Simulation summary

When Hf2ZrVO8 [Cmmm, orthorhombic] (-3.6% biaxial strain in the (001) plane) is calculated with PBEsol+U, the net magnetic moment μ is 0.08 μB per atom. We ran PET-OMat-S (machine-learned potential) on ordered Cd0.875Zn0.125Se [P3m1, trigonal] and found that its Hill shear modulus is 15.93 GPa, its VRH Young's modulus is 42.80 GPa, its elastic stiffness constant C11 is 66.51 GPa, its elastic stiffness constant C12 is 36.89 GPa, its elastic stiffness constant C13 is 31.31 GPa and its elastic stiffness constant C33 is 78.44 GPa. We ran MACE-MPA-0 (machine-learned potential) on CaCdBe6S8 [P-42m, tetragonal] and found that its bulk modulus B is 71 GPa. We ran PBE0@PBE on InB7N8 [Amm2, orthorhombic] (at 4 GPa) and found that its calculated smallest valence-to-conduction band gap at the same k-point is 3.165 eV. When TiSiO4 [F-43m, cubic] (-1.5% biaxial strain in the (001) plane) is calculated with LAK, the cell volume per atom is 20.5 Å^3/atom. We ran PET-OMAD-S (machine-learned potential) on a 2D form of MoSeTe (+3% uniaxial strain along a shortest lattice vector) and found that its softest optical mode frequency at q = 0 (negative if unstable) is 134.4 cm-1. We ran r2SCAN on ZrTa7C8 [P2/m, monoclinic] (at 7.5 GPa) and found that its density of states N(E) averaged over approximately E_F ± 0.4 eV is 0.294 states/eV per atom. We ran PBE on cubic Laves phase ScCo2 and found that its density of states N(E) averaged over approximately E_F ± 0.2 eV is 1.120 states/eV per atom, its spin polarization near the Fermi level is -50.10 % and its largest single-site spin moment (m_max) is 1.126 μB. We ran PBE on Pb3HfNb2O9 [Cmmm, orthorhombic] (+2% uniaxial strain along [010]) and found that its a-axis length is 5.743 Å, its lattice constant b is 17.78 Å, its c is 4.094 Å, its D_calc is 8.978 g/cc, its mean nearest-neighbour (NN) spacing is 2.209 Å and its shortest Nb–X distance (X in the first shell) is 2.026 Å. When Hf5CuSn3 [P63/mcm, hexagonal] (at 8 GPa) is calculated with r2SCAN, the cell volume per atom is 19.3 Å^3/atom. When ordered Zr0.25Ti0.75O2 [P2, monoclinic] is calculated with r2SCAN, the shortest O–X distance (X in the first shell) is 1.862 Å and the longest O–neighbour distance in the first coordination sphere is 2.206 Å. We ran MACE-MPA-0 (machine-learned potential) on L12 TiPt3 [Pm-3m, cubic] (on the lattice of VPt3) and found that its Hill shear modulus is 120.4 GPa, its VRH Young's modulus is 314.7 GPa, its elastic stiffness constant C11 is 398.6 GPa, its elastic stiffness constant C12 is 207.9 GPa, its elastic stiffness constant C44 is 140.8 GPa and its Voigt-Reuss-Hill Poisson ratio ν_VRH is 0.307. We ran r2SCAN on InNa3O2 [Pmmm, orthorhombic] and found that its cell volume per atom is 17.0 Å^3/atom. We ran PBEsol on pyrochlore Cd2Ta2O7 (+3% biaxial strain in the (001) plane, other dimensions held) and found that its average in-plane stress (σ_xx + σ_yy)/2 (tensile > 0) is 10.20 GPa. When ordered CdS0.5Te0.5 [Cm, monoclinic] is calculated with Stillinger-Weber (force field), the cell volume per atom is 29.1 Å^3/atom. We ran PBEsol on RbGeBrI2 [Cm, monoclinic] and found that its cell volume per atom is 38.9 Å^3/atom. We ran PBEsol on CoAuCu [P3m1] (at 5 GPa) and found that its cell volume per atom is 13.0 Å^3/atom. We ran PBEsol on ZrSi3O8 [P-4m2, tetragonal] (+3% biaxial strain in the (001) plane) and found that its conduction-band effective mass is 0.68 m0. When a 2D form of GaNbTe2Se2 is calculated with r2SCAN (remark: doubtful), the work function φ is 5.06 eV. We ran PBE on PbTiO3 [Amm2, orthorhombic] (-1% biaxial strain in the (100) plane) and found that its a-axis length is 3.937 Å, its lattice constant b is 5.642 Å, its c is 5.807 Å, its D_calc is 7.803 g/cc, its mean nearest-neighbour (NN) spacing is 1.987 Å and its shortest Pb–X distance (X in the first shell) is 2.435 Å. As measured, unstrained PbTiO3 (P4mm) has a density of 7.9 g/cm³ (single crystal). When GeSi2O6 [C2, monoclinic] (+1.6% biaxial strain in the (001) plane) is calculated with SevenNet-l3i5 (machine-learned potential), the energy difference ΔE with respect to the unstrained lattice is 1.504 meV/atom and the average in-plane stress (σ_xx + σ_yy)/2 (tensile > 0) is 1.109 GPa. We ran LDA on Sr4Bi2PN [Amm2] (remark: doubtful: it includes the strain energy of another functional's geometry) and found that its E_f is -0.91 eV atom⁻¹. We ran LDA on KNbO3 [Amm2, orthorhombic] (+1% uniaxial strain along [100]) and found that its cell volume per atom is 12.5 Å^3/atom. In the lab, unstrained KNbO3 (Amm2) shows a volume of 12.94 Å³/atom (diffraction). We ran PET-OMat-S (machine-learned potential) on GaFeO3 [R-3] and found that its cell volume per atom is 10.3 Å^3/atom. When CoPtCu [I4mm] is calculated with MACE-MPA-0 (machine-learned potential) (remark: without LO-TO splitting), the highest phonon wavenumber at q = 0 (without LO–TO splitting) is 227 cm-1. When SnGeSi2O8 [P3m1, trigonal] is calculated with revTPSS, the directionally averaged hole effective mass (harmonic mean) is 2.175 m0. We ran SevenNet-l3i5 (machine-learned potential) on Mn2NAs [P-6m2, hexagonal] and found that its softest optical mode frequency at q = 0 (negative if unstable) is -278.6 cm-1. We ran HSE06 on BaSr2Ti3O9 [P-3m1] (+1% biaxial strain in the (11-20) plane) and found that its calculated smallest valence-to-conduction band gap at the same k-point is 3.462 eV. We ran LDA on cubic perovskite PbSnO3 [Pm-3m, cubic] (at 3 GPa) and found that its calculated band gap E_g is 0.83 eV. When PbSnO3 (Fd-3m) at ambient pressure is measured, the band gap is 2.8 eV (powder, UV-vis diffuse reflectance). When Sr2ZrTiO6 [P4/mbm, tetragonal] is calculated with PW91, the E − E(I4/m ordering) is 1.778 meV/atom. When AgBiSbI [R3m] is calculated with LDA, the softest optical mode frequency at q = 0 (negative if unstable) is 50.34 cm-1. When InGa2As3 [I-4m2] (-1.2% biaxial strain in the (001) plane) is calculated with PBEsol, the cell volume per atom is 24.2 Å^3/atom.